We ran HISS on Pb3SnS4 (R-3m) and found that its volume is 25.9 Å³/atom.

We ran DFT-r2SCAN on Mg2YSi2 (P4/mmm) and found that its lowest optical phonon at the zone centre (negative if imaginary) is 146.6 cm⁻¹.

When ordered Mg0.5Cd0.25Zn0.25S (R3m) is calculated with DFT-r2SCAN, the lattice constant a is 3.698 Å, the lattice constant c is 36.35 Å, the density is 4.104 g/cm³ and the mean distance to the nearest neighbour is 2.598 Å.

We ran DFT-PBEsol on SrGaAlTe4 (P4/nbm) and found that its energy of formation is -0.77 eV/atom.

When MgSc2GeO6 (R3) is calculated with DFT-PBEsol, the elastic constant C33 is 234.4 GPa, the elastic constant C44 is 84.18 GPa, the Poisson's ratio (Hill average) is 0.284, the longitudinal speed of sound in a polycrystal is 7.927 km/s, the transverse speed of sound in a polycrystal is 4.355 km/s and the elastic Debye temperature is 658.5 K.

We ran HISS on PdSe2F (C2221) and found that its volume is 18.9 Å³/atom.

We ran DD-r²SCANH+SOC on ordered In0.4Al0.6As0.6Sb0.4 (Imm2) and found that its calculated band gap is 1.01 eV.

When MnFe (Cmmm) is calculated with DFT-r2SCAN, the density of states within about 0.2 eV of the Fermi level is 0.705 states/eV per atom, the spin polarisation near the Fermi level is -54.51 % and the largest spin moment on one atom is 3.700 μB.

We ran rev-vdW-DF2 on V8NiPd (Cmmm) and found that its calculated band gap is 0.00 eV.

When WPtGe (P4/nmm) is calculated with LAK, the density of states within about 0.2 eV of the Fermi level is 0.608 states/eV per atom.

We ran PET-OMat-S (machine-learned potential) on NiNbAl2 (P4/mmm) and found that its elastic constant C44 is 106.4 GPa, its Poisson's ratio (Hill average) is 0.260, its longitudinal speed of sound in a polycrystal is 6.617 km/s, its transverse speed of sound in a polycrystal is 3.771 km/s and its elastic Debye temperature is 510.1 K.

When CaPt2BP (I4mm) is calculated with r²SCAN+rVV10, the density of states within about 0.2 eV of the Fermi level is 0.404 states/eV per atom.

We ran DFT-r2SCAN on LaAu2ZnSn (F222) and found that its volume is 22.5 Å³/atom.

When Mn2RuC6N6 (P-31m) is calculated with DFT-PBEsol (remark: not the ground state), the energy of formation is 0.21 eV/atom.

We ran DFT-HSE06 on CaLa2Ga3 (P4/mmm) (+2.4% uniaxial strain along [001]) (remark: without LO-TO splitting) and found that its top optical phonon is 171 cm-1.

When Sr4AgAu3P2Sb2 (Imm2) is calculated with PET-OMAD-S (machine-learned potential), the shear modulus (Hill average) is 33.60 GPa, the Young's modulus (Hill average) is 84.51 GPa, the highest zone-centre vibration of the computed cell is 244.8 cm⁻¹, the energy of mixing from Sr2Ag2PSb and Sr2Au2PSb in the P-6m2 structure is 2.130 meV/atom, the Poisson's ratio (Hill average) is 0.258 and the longitudinal speed of sound in a polycrystal is 3.708 km/s.

When MgSnO2 (I4mm) ((100) biaxial strain, ε = +1%) is calculated with HSE06+D3, the lattice constant c is 9.327 Å, the density is 4.327 g/cm³, the mean distance to the nearest neighbour is 2.046 Å, the shortest distance from O to its first shell of neighbours is 2.006 Å and the longest distance from O to its first shell of neighbours is 2.154 Å.

When VCoAs (P4/nmm) is calculated with PET-OMat-S (machine-learned potential), the bulk modulus is 135 GPa.

We ran DFT (LDA) on Ti3GaAl2 (Cmmm) and found that its calculated band gap is 0.00 eV.

We ran HSE03 on ScAgCd2 (Fm-3m) and found that its calculated band gap is 0.00 eV.

We ran AM05 on zinc-blende CdSe (F-43m) and found that its volume is 28.6 Å³/atom. When CdSe (P63mc) is measured, the volume is 28.05 Å³/atom (diffraction).

When VRu2Zn (P4/mmm) (-1% uniaxial strain along [110]) is calculated with vdW-DF-cx, the density of states within about 0.2 eV of the Fermi level is 0.678 states/eV per atom, the mean Fermi velocity is 3.560 10⁵ m/s, the energy relative to the unstrained cell is 1.211 meV/atom and the uniaxial stress, positive in tension is -2.805 GPa.

When ordered AlSCl0.5Br0.5 (Cm) ((010) biaxial strain, ε = +1.2%) is calculated with r²SCAN+D3(BJ) (remark: without LO-TO splitting), the top optical phonon is 567 cm-1.

When ordered In0.2Ga0.8P (R3m) (uniaxially strained by -1% along [0001]) is calculated with DFT-r2SCAN, the volume is 21.2 Å³/atom.